{"compound": "cubic cesium tin bromide", "space_group": "No. 221", "system": "-1.2% equibiaxial strain in (111)", "method": "GW (G₀W₀@PBE)", "calculated VBM–CBM gap [eV]": 0.76}
{"compound": "potassium zirconate", "space_group": "No. 62", "system": "shear strain of +6.75% between the [001] and [010] directions", "method": "hybrid DFT (HSE06)", "calculated VBM–CBM gap [eV]": 5.25}
{"compound": "Ga4PAsSb2", "space_group": "No. 1", "system": "under uniaxial strain of +1.5% in the [100] direction", "method": "DFT (PBEsol)", "calculated VBM–CBM gap [eV]": 0.00}
{"compound": "Sn8S2Se3Te3", "space_group": "No. 25", "method": "HSE06@PBE", "remark": "doubtful: the gap is so narrow that the bands may be crossed or inverted", "calculated VBM–CBM gap [eV]": 0.07}
{"compound": "ordered W0.5Mo0.5Se3", "space_group": "No. 51", "system": "under an applied pressure of 0.5 GPa", "method": "DFT-LDA", "calculated VBM–CBM gap [eV]": 0.00}
{"compound": "ZrSnS3Se", "space_group": "No. 156", "system": "under an applied pressure of 3 GPa", "method": "DFT-LDA", "calculated VBM–CBM gap [eV]": 0.22}
{"compound": "quartz (silica)", "space_group": "No. 154", "system": "+3.6% equibiaxial strain in (0001)", "method": "GW (G₀W₀@PBEsol)", "calculated VBM–CBM gap [eV]": 8.68, "measured": "unstrained SiO2 (quartz, P3121): band gap = 9.0 eV (approximate)"}
{"compound": "TaNb2CN2", "space_group": "Immm", "system": "+1.5% biaxial strain in the (001) plane", "method": "DFT (PBEsol)", "calculated VBM–CBM gap [eV]": 0.00}
{"compound": "ordered Sn0.2Si0.8C", "space_group": "No. 8", "system": "under uniaxial strain of +1% in the [010] direction", "method": "PBE0+D3(BJ)-ATM", "calculated VBM–CBM gap [eV]": 2.68}
{"compound": "In3GaSe3S", "system": "sheet, +1.5% biaxial strain in its plane", "method": "HSE06@PBE", "calculated VBM–CBM gap [eV]": 2.18}
{"compound": "NbW2Mo2Si10", "space_group": "No. 69", "method": "DFT (PBEsol)", "calculated VBM–CBM gap [eV]": 0.00}
{"compound": "ordered Ga0.5Al0.5N", "space_group": "No. 156", "system": "under uniaxial strain of +2% in the [0001] direction", "method": "PBE0", "calculated VBM–CBM gap [eV]": 4.73}
{"compound": "BiNbSe2Te2", "space_group": "P-6m2", "method": "LAK", "calculated VBM–CBM gap [eV]": 0.00}
{"compound": "W3SeO12", "space_group": "No. 99", "system": "under an applied pressure of 4 GPa", "method": "DFT (PBE)", "calculated VBM–CBM gap [eV]": 0.00}
{"compound": "Sc4O3S3", "space_group": "P2/m", "system": "at 12 GPa", "method": "hybrid DFT (HSE06)", "calculated VBM–CBM gap [eV]": 0.67}
{"compound": "CdMnSe2", "space_group": "C2/m", "system": "-0.5% biaxial strain in the (010) plane", "method": "DFT (PBE)", "calculated VBM–CBM gap [eV]": 0.37}
{"compound": "K2TaNbO6", "space_group": "No. 123", "method": "PBEsol0", "calculated VBM–CBM gap [eV]": 3.58, "measured": "KTa0.5Nb0.5O3 (alloy): band gap = 3.6 eV"}
{"compound": "InSc2N3", "space_group": "No. 71", "system": "under an applied pressure of 6 GPa", "method": "DFT (PBE)", "calculated VBM–CBM gap [eV]": 1.14}
{"compound": "calcium carbonate", "space_group": "No. 160", "method": "hybrid DFT (HSE06)", "calculated VBM–CBM gap [eV]": 6.18}
{"compound": "Cd3TeS2", "space_group": "Cmc21", "method": "DFT (PBEsol)", "calculated VBM–CBM gap [eV]": 0.92}
{"compound": "ordered Mo0.5W0.5O3", "space_group": "No. 123", "system": "+1% equibiaxial strain in (001)", "method": "HSE06@PBE", "calculated VBM–CBM gap [eV]": 1.73}
{"compound": "TiVSi4", "space_group": "No. 22", "system": "under biaxial strain of +2% in the (100) plane, other dimensions fixed", "method": "DFT (PBE)", "calculated VBM–CBM gap [eV]": 0.00}
{"compound": "ordered Si0.375Ge0.625", "space_group": "No. 25", "system": "-1.5% equibiaxial strain in (100)", "method": "LAK", "calculated VBM–CBM gap [eV]": 0.83}
{"compound": "Li2Sr2CTe", "space_group": "Pmn21", "method": "DFT (PBE)", "calculated VBM–CBM gap [eV]": 0.71}
{"compound": "Rb2Ca2Cl5Br", "space_group": "No. 65", "method": "DFT (r2SCAN)", "calculated VBM–CBM gap [eV]": 5.47}
{"compound": "ordered Ge0.25Si0.75", "space_group": "No. 5", "method": "r²SCAN+rVV10", "calculated VBM–CBM gap [eV]": 0.00}
{"compound": "CsTlF3", "space_group": "No. 225", "system": "-0.8% equibiaxial strain in (110)", "method": "HSE06@PBE", "calculated VBM–CBM gap [eV]": 3.25}
{"compound": "ordered Ta0.5Nb0.5N", "space_group": "No. 44", "method": "AM05", "calculated VBM–CBM gap [eV]": 0.00}
{"compound": "ordered Ge0.5Sn0.5O2", "space_group": "No. 65", "method": "hybrid DFT (HSE06)", "calculated VBM–CBM gap [eV]": 3.15}
{"compound": "BaCdOS", "space_group": "No. 63", "method": "HSE06@PBE", "calculated VBM–CBM gap [eV]": 2.74}
{"compound": "manganese", "space_group": "No. 225", "system": "under an applied pressure of 8 GPa", "method": "AM05", "remark": "doubtful", "calculated VBM–CBM gap [eV]": 0.00, "measured": "Mn (P4132) at ambient pressure: band gap = 0 eV (a metal, no gap)"}
{"compound": "Mg2SnGeN4", "space_group": "No. 7", "system": "+2% equibiaxial strain in (001)", "method": "DFT (PBEsol)", "calculated VBM–CBM gap [eV]": 1.68}